First-principles data

La$_2$FeAlO$_6$ (space group Fm$\bar{3}$m) by DFT-PBE -> largest atomic spin magnetic moment 3.949 μB
Gd2O2Te (space group I4/mmm) by DFT (LDA) -> largest atomic spin magnetic moment 6.865 μB
Li$_3$CuF$_6$ (space group R$\bar{3}$) by DFT-PBE -> largest atomic spin magnetic moment 1.068 μB, total-energy difference E − E_Pna21 1.48 meV atom⁻¹
Sr$_2$MnAl$_3$O$_8$ (space group P2$_1$) by DFT-r2SCAN -> largest atomic spin magnetic moment 3.600 μB
SrFeO$_2$ (space group P4/mmm), (100)-layered antiferromagnetic order by WC -> largest atomic spin magnetic moment 2.844 μB, total energy with respect to the ferromagnetically initialised solution 99.19 meV per Fe atom [measured: SrFeO2 (P4/mmm): ordered moment 3.6 μB (for Fe, 10 K, neutron powder diffraction)]
lepidocrocite (HFeO$_2$) (space group Cmcm) by DFT-r2SCAN (remark: not the ground state) -> largest atomic spin magnetic moment 4.176 μB [measured: HFeO2 (Pnma): ordered moment 4.45 μB (powder, for Fe, neutron diffraction)]
Li3Fe3OF7 (space group Cc) by DFT-r2SCAN -> largest atomic spin magnetic moment 3.650 μB
NiBrI (space group R3m), -1% biaxial strain in the (0001) plane by rev-vdW-DF2 -> largest atomic spin magnetic moment 1.228 μB, elastic strain energy 1.666 meV atom⁻¹, mean in-plane stress σ$_∥$ (positive = tensile) -1.007 GPa
Cr$_6$Ir$_7$In$_8$Al$_8$ (space group Fmm2) by DFT-PBE -> largest atomic spin magnetic moment 2.920 μB
ScCoNi$_2$ (space group R$\bar{3}$m) by DFT-PBE -> largest atomic spin magnetic moment 1.300 μB
nickel phosphorus trisulfide, sheet by HSEsol (remark: not the ground state) -> largest atomic spin magnetic moment 1.435 μB
GdRhGa (space group Pnma) by PBE+U -> largest atomic spin magnetic moment 6.920 μB